First-principles data

Within DFT-HSE06, RaSrO4 in C2/m (at 12 GPa) is found to have a computed minimum direct band gap of 4.295 eV.

C₁₄H₁₂N₂O₄ in P1̄, #2 (at 6 gigapascals) was studied in GLLB-SC, where its computed minimum direct band gap equals 3.742 eV.

PbCd4S5 in R3m was studied in DFT-HSE06, where its computed minimum direct band gap equals 2.270 eV.

Measurements on unstrained PbO (P4/nmm) find a smallest direct gap of 2.84 eV (300 K, optical absorption). Within MN15, alpha-PbO in P4/nmm, #129 (uniaxial strain ∥ [100]: -2%) is found to have a computed minimum direct band gap of 4.756 eV.

Within DFT-HSE06, YbRbO₂ in R3̄m, #166 (remark: 4f levels left out) is found to have a computed minimum direct band gap of 5.363 eV.

Within DFT-r2SCAN, Ag₅CuAs₂S₈ in C2, #5 (at 0.5 gigapascals) is found to have a computed minimum direct band gap of 0.649 eV.

Within r2SCAN+D3(BJ), C₆H₄F₈N₂O₆ in P1̄, #2 is found to have a computed minimum direct band gap of 4.865 eV.

Within SCAN0, In₂Ba₃O₆ in I4/mmm, #139 ((001) biaxial strain, ε = -1.6%) is found to have a computed minimum direct band gap of 3.945 eV and a median of the optical transition energies of 10.65 eV.

When unstrained La4Ti3O12 (R-3) is measured, the band gap is 3.9 eV (powder, diffuse reflectance). La4Ti3O12 in R-3 (+1.8% shear strain between [11-20] and [1-100]) was studied in DFT-HSE06, where its computed minimum direct band gap equals 4.489 eV.

Ca2TiGeO6 in I4/m was studied in GW (G0W0@PBEsol), where its computed minimum direct band gap equals 5.110 eV and its median of the optical transition energies equals 10.09 eV.

SbSe₂ in C2/m, #12 was studied in GW (G0W0@r2SCAN), where its computed minimum direct band gap equals 1.415 eV.

Within r2SCAN+D3(BJ), AlGa₇Te₂Se₆ in P3m1, #156 (+2% [11̄00] uniaxial strain, lateral dimensions fixed) is found to have a computed minimum direct band gap of 1.032 eV.

Within DFT-HSE06, BeCd₄S₅ in R3m, #160 is found to have a computed minimum direct band gap of 2.361 eV.

C₄H₆N₄O₄ in R3̄, #148 was studied in HSE06+D3(BJ), where its computed minimum direct band gap equals 4.615 eV.

NbLaCa₂O₆ in C2/m, #12 (keeping the Sr₂LaNbO₆ lattice) was studied in sX-LDA, where its computed minimum direct band gap equals 4.407 eV.

Within mBJ, CaHfPb2O6 in F-43m is found to have a computed minimum direct band gap of 3.747 eV.